First-principles data

Within DFT (PBEsol), Li2MgCl4 (Cmmm) (remark: doubtful) is found to have a hole mass (harmonic mean over directions) of 1.459 m_e.
AuInTe₂ (P1, no. 1) (+1.6% (001) biaxial strain, out-of-plane dimension fixed) was studied in DFT (PBEsol) (remark: doubtful), where its mean electronic relative permittivity equals 14.88 and its long-wavelength refractive index (mean over directions) equals 3.858. In the lab, AuInTe2 (chalcopyrite, I-42d) shows a refractive index of 3.3 (film, at 650 nm).
Cu₃VS₂Te₂ (Cmm2, no. 35) was studied in DFT (r2SCAN), where its lattice constant a equals 7.797 Å, its lattice constant b equals 8.203 Å, its lattice constant c equals 5.620 Å, its density equals 5.182 g/cm³ and its mean distance to the nearest neighbour equals 2.323 Å.
Within DFT (PBEsol), Ag₃PS₄ (Pmn2₁, no. 31) ((001)-plane biaxial strain: +1%) is found to have a lowest optical phonon at the zone centre (negative if imaginary) of 25.37 cm⁻¹.
Within PBEsol+DMFT, ordered BaFeRhSb₀.₅As₁.₅ (C2, no. 5) is found to have a largest lasting moment of a d shell in the paramagnet of 0.592 μB, a largest instantaneous moment of a d shell of 1.920 μB and a mass enhancement of the quasiparticles of 1.422.
LuScB₂O₆ (R3̄, no. 148) (+0.5% [0001] uniaxial strain) was studied in PET-OMat-S (machine-learned potential) (remark: without LO-TO splitting), where its highest zone-center phonon frequency equals 1199 cm⁻¹.
Within DFT (r2SCAN), Rb₂BiSbO₄ (C2, no. 5) (+3% [100] uniaxial strain) is found to have a calculated smallest direct gap of 2.358 eV.
Within PET-OMAD-S (machine-learned potential), AgCd₂AlSe₄ (I4̄2m, no. 121) is found to have a lowest optical phonon at the zone centre (negative if imaginary) of 38.10 cm⁻¹, a mean lattice thermal conductivity at 300 K of 2.580 W/(m K), a lattice thermal conductivity across the c axis at 300 K of 2.621 W/(m K), a lattice thermal conductivity along the c axis at 300 K of 2.498 W/(m K) and a mean lattice thermal conductivity at 300 K with a single isotope of each element of 2.598 W/(m K).
Within GAM, ScCuS₂ (P4̄2₁m, no. 113) is found to have a volume of 18.5 Å³ per atom. As measured, ScCuS2 (P3m1) has a volume of 18.40 Å³/atom (diffraction).
Within hybrid DFT (HSE06), Ti₃Ir₂AgGaAl₂ (Amm2, no. 38) is found to have a density of states within about 0.2 eV of the Fermi level of 0.189 states/eV per atom.
Mg₂YZn₄ (I4/mmm, no. 139) was studied in vdW-DF3-opt2, where its volume equals 18.0 Å³ per atom.
Within rVV10, ordered HfSi₀.₅Ge₀.₅O₄ (I4̄m2, no. 119) is found to have a formation energy of -3.06 eV per atom.
ordered AlP₀.₂₅As₀.₅Sb₀.₂₅ (P4̄2m, no. 111) was studied in DFT (PBEsol), where its hole mass (harmonic mean over directions) equals 0.241 m_e, its shear modulus (Hill average) equals 37.43 GPa, its Young's modulus (Hill average) equals 95.22 GPa, its elastic constant C11 equals 103.7 GPa and its elastic constant C12 equals 52.34 GPa.
HP-Bi₂O₃ ((101̄0)-plane biaxial strain: -1.6%) was studied in CHGNet 0.3.0 (machine-learned potential), where its energy relative to the unstrained cell equals 0.872 meV/atom and its mean in-plane stress, positive in tension equals -0.631 GPa.
LaLu3S4TeSe (P1) was studied in PET-OMAD-S (machine-learned potential), where its bulk modulus equals 42 GPa.
Ca₂La₄Co₃Ni (Cm, no. 8) was studied in MACE-MPA-0 (machine-learned potential) (remark: doubtful: it relaxed to a cell whose proportions differ from the given one's by over 8%), where its transverse speed of sound in a polycrystal equals 1.553 km/s and its elastic Debye temperature equals 173.3 K.
Sr₄H₃F₅ (P4̄3m, no. 215) was studied in DFT (PBEsol), where its formation energy equals -2.68 eV per atom.
Within DFT (PBEsol), MoCl₃ (R3̄c, no. 167) (remark: not the ground state) is found to have a formation energy of -0.80 eV per atom. Experimentally, MoCl3 (monoclinic) has a formation enthalpy of -1.02 eV/atom (298 K).
YCuSi (P6̄2m, no. 189) was studied in DFT (PBEsol), where its density of states within about 0.2 eV of the Fermi level equals 0.161 states/eV per atom, its shear modulus (Hill average) equals 63.01 GPa, its Young's modulus (Hill average) equals 157.6 GPa, its elastic constant C11 equals 162.1 GPa, its elastic constant C12 equals 67.94 GPa and its elastic constant C13 equals 73.69 GPa.
ScHf4Ti (Amm2) (+2.4% biaxial strain in the (100) plane) was studied in hybrid DFT (HSE06), where its density of states within about 0.2 eV of the Fermi level equals 0.514 states/eV per atom, its energy relative to the unstrained cell equals 16.05 meV/atom and its mean in-plane stress, positive in tension equals 4.637 GPa.
MgGeAs₂ (Pna2₁, no. 33) was studied in TASK, where its mean electron effective mass equals 0.44 electron masses.
2H-AuAlO₂ was studied in LDA+U (remark: without LO-TO splitting), where its highest zone-center phonon frequency equals 793 cm⁻¹.
Na₂TiF₆ (P3̄1m, no. 162) was studied in DFT (LDA), where its calculated smallest direct gap equals 4.969 eV.
Within DFT (PBEsol), CoNi₂Pd (R3̄m, no. 166) (remark: without LO-TO splitting) is found to have a highest zone-center phonon frequency of 300 cm⁻¹.